CsLuNb6Cl18 (P-31c): calculated and measured properties

### Volume
| source | value | notes |
|---|---|---|
| r2SCAN | 24.95 Å³/atom | calculated |
| expt. | 24.14 Å³/atom | diffraction |